Computed values

r2SCAN predicts that GdCu4In (F-43m) has a site magnetic moment (max.) of 7.06 μB, a magnetisation μ0M of 0.00 T, an abs(P(EF)) of 0.00 % and a min(E_non-FM) − EFM of -7 meV per magnetic atom. When it is measured, the ordered moment is 6.9 μB (for Gd, 2 K, hot-neutron powder diffraction).